Simulation summary

We ran r²SCAN+rVV10 on güggenite (Cu2MgO3) and found that its V/N is 10 Å³ per atom. When it is measured, the volume is 9.94 Å³/atom (diffraction).

When V2WO8 (Cm) is calculated with DFT-r2SCAN, the V/N is 13 Å³ per atom.

When La2IrGa (P21/m) is calculated with DFT-r2SCAN, the V/N is 26 Å³ per atom.

We ran DFT-r2SCAN on WMoC2 (Pmm2) and found that its V/N is 10 Å³ per atom.

When LuAsTe (Pnma) is calculated with DFT-r2SCAN, the V/N is 24 Å³ per atom.

When Sn2Te5 (C2/m) is calculated with DFT-r2SCAN, the V/N is 37 Å³ per atom.

We ran DFT-r2SCAN on Tl2ThTe3 (C2/m) and found that its V/N is 38 Å³ per atom.

When ZnMnO(PO4) (C2/c) is calculated with r²SCAN+U, the V/N is 11 Å³ per atom.

When L21 PrAu2In is calculated with DFT-PBEsol, the V/N is 22 Å³ per atom. When it is measured, the volume is 21.95 Å³/atom (diffraction).

We ran DFT-r2SCAN on Sr3InAs3 (Cmce) and found that its V/N is 31 Å³ per atom.

When Nd5As2O10Cl (C2/m) is calculated with r²SCAN+rVV10, the V/N is 16 Å³ per atom.

We ran r²SCANh on NaInTe2 (Ibam) and found that its V/N is 32 Å³ per atom. As measured, NaInTe2 (I4/mcm) has a volume of 31.53 Å³/atom (diffraction).